DFT results

When the (100) face of orthorhombic RbCa₂Cl₅ in Immm, orthorhombic (6.3 Å slab) is calculated with BLYP+D3(BJ) (remark: doubtful: it includes the strain energy of another functional's geometry), the surface formation energy is 0.56 J m-2.

We ran HSE on the (010) face of monoclinic Ag₂HgSiSeTe₃ in Cm, monoclinic (13.1 Å slab) and found that its average nearest-neighbor distance is 2.512 angstrom, its height difference between the highest and lowest nuclei in the film is 13.09 angstrom and its minimum interatomic distance is 2.263 angstrom.

When the (010) face of monoclinic ordered Ga₀.₆Al₀.₄P₀.₈Sb₀.₂ in Cm, monoclinic (7.9 Å slab) is calculated with HISS, the computed E_g is 2.03 eV.

We ran RS-DDH on a neutral vacant Te site (Va_Te) (site 1 of 7) in monoclinic ordered Cd₀.₁₂₅Zn₀.₈₇₅Se₀.₁₂₅Te₀.₈₇₅ in Pm, monoclinic (calculated in a cell of 32 atoms) and found that its computed widest DOS gap near the Fermi level E_F is 1.232 eV and its computed ε(lowest unoccupied) − ε(highest occupied) is 1.232 eV.

When Al substituting for Rh in L12 TaRh3 in Pm-3m (3.7% Al) is calculated with r²SCAN, the unit-cell parameter a is 3.867 angstrom, the average bond length at the dopant site (12 nearest neighbors) is 2.743 angstrom and the per-atom volume change ΔV/V_0 is 0.219 %.

When a neutral Si vacancy (site 2 of 3) in Si3CGe2 in Cm (36-atom cell, from the pure elements) is calculated with PET-OMat-S (machine-learned potential), the formation enthalpy is 2.72 eV.

When the (001) face of orthorhombic BaCu₂HfSe₄ in I222, orthorhombic (12.7 Å slab) is calculated with HSE, the E_vac − E_CBM is 3.12 eV.

We ran HSE on Sn incorporated on the Au sublattice (Sn_Au) in monoclinic TiAu₄ in C2/m, monoclinic (1 in every 24 substituted) and found that its density of states within about 0.4 eV of the Fermi energy is 0.454 states/eV per atom.

When Ag incorporated on the In sublattice (Ag_In) (next to 12 Cu, 3 Hf and 1 In) in monoclinic HfCu₈In₃ in Cm, monoclinic (1 in every 9 substituted) is calculated with r²SCAN, the unit-cell parameter a is 8.579 angstrom, the unit cell dimension b is 4.950 angstrom, the c lattice constant is 8.624 angstrom, the average bond length at the dopant site (16 nearest neighbors) is 2.905 angstrom and the per-atom volume change ΔV/V_0 is -0.747 %.

We ran GGA-PBEsol on SrCaZn2Cl8 in I-4 and found that its aggregate shear-wave velocity V_S is 2.162 km/s and its Debye temperature from elastic wave velocities is 251.6 K.

When Cs incorporated on the Ra sublattice (Cs_Ra) in tetragonal RaAl₂Te₄ in I422, tetragonal (1 in every 4 substituted) is calculated with HSE, the energy of substitution is 2.97 eV.

Measurements on LaVO4 (P21/c) find a volume of 13.90 Å³/atom (293 K, diffraction). We ran HSE on tetragonal lanthanum vanadate in I4₁/amd, tetragonal and found that its atomic volume is 15.1 Å3/atom.

We ran r²SCAN on O incorporated on the N sublattice (O_N) (site 1 of 4) in monoclinic ordered Sc₀.₁₂₅In₀.₈₇₅N in C2/m, monoclinic (1 in every 16 substituted) and found that its unit-cell parameter a is 21.57 angstrom, its unit cell dimension b is 3.296 angstrom, its c lattice constant is 5.708 angstrom, its average bond length at the dopant site (6 nearest neighbors) is 2.374 angstrom and its per-atom volume change ΔV/V_0 is 1.317 %.

We ran GGA-PBEsol on the (11-20) face of hexagonal KCuTe in P-6m2, hexagonal (11.0 Å slab) and found that its ionization potential (IP) is 3.92 eV.

We ran HSE on the (100) face of tetragonal Sr₂CuO₂ClI in I4mm, tetragonal (4.0 Å slab) and found that its density of states within about 0.2 eV of the Fermi energy is 0.117 states/eV per atom.

We ran MACE-MPA-0+D3(BJ) (machine-learned potential) on Ti4FeRu3Al8 in P-43m and found that its formation enthalpy is -0.48 eV atom⁻¹.